LaZnAlGaGe (space group P4mm), superlattice with a 1 + 1 repeat
functional: PET-OMat-S (machine-learned potential)
volume: 20 Å³/atom

HfScNb2 (space group Cmm2)
functional: DFT-r2SCAN
volume: 20 Å³/atom

BaLa2Fe (space group R3m)
functional: HISS
volume: 37 Å³/atom

ordered Hf0.5Ti0.5S2 (space group P-3m1), superlattice with a 2 + 2 repeat
functional: HSE06+D3
volume: 21 Å³/atom

MnFeCoGa (space group I-4m2), superlattice with a 3 + 3 repeat
functional: DFT-r2SCAN
volume: 12 Å³/atom

Zr2Ti2Ag (space group Cmmm), superlattice with a 1 + 1 repeat
functional: MACE-MPA-0 (machine-learned potential)
volume: 20 Å³/atom

HfZrTiN (space group Cm), 2 + 2 superlattice
functional: DFT-PBEsol
volume: 16 Å³/atom

hcp Ta (space group P6_3/mmc)
functional: DFT (LDA)
volume: 18 Å³/atom
lab value: Ta (P-421m): volume 18.41 Å³/atom (diffraction)

zinc-blende HgSe (space group F-43m)
functional: DFT-PBEsol
volume: 29 Å³/atom
lab value: volume 27.98 Å³/atom (diffraction)

Hf4Ga2BC (space group R3m), superlattice with a 1 + 1 repeat
functional: r2SCAN+SOC
volume: 17 Å³/atom

SnPbTe2 (space group P4/mmm), 3 + 3 superlattice
functional: SevenNet-0 (machine-learned potential)
volume: 34 Å³/atom

Sr2Ag2Pd2ZnGe3 (space group P-4m2), superlattice with a 1 + 1 repeat
functional: PET-OMAD-S (machine-learned potential)
volume: 20 Å³/atom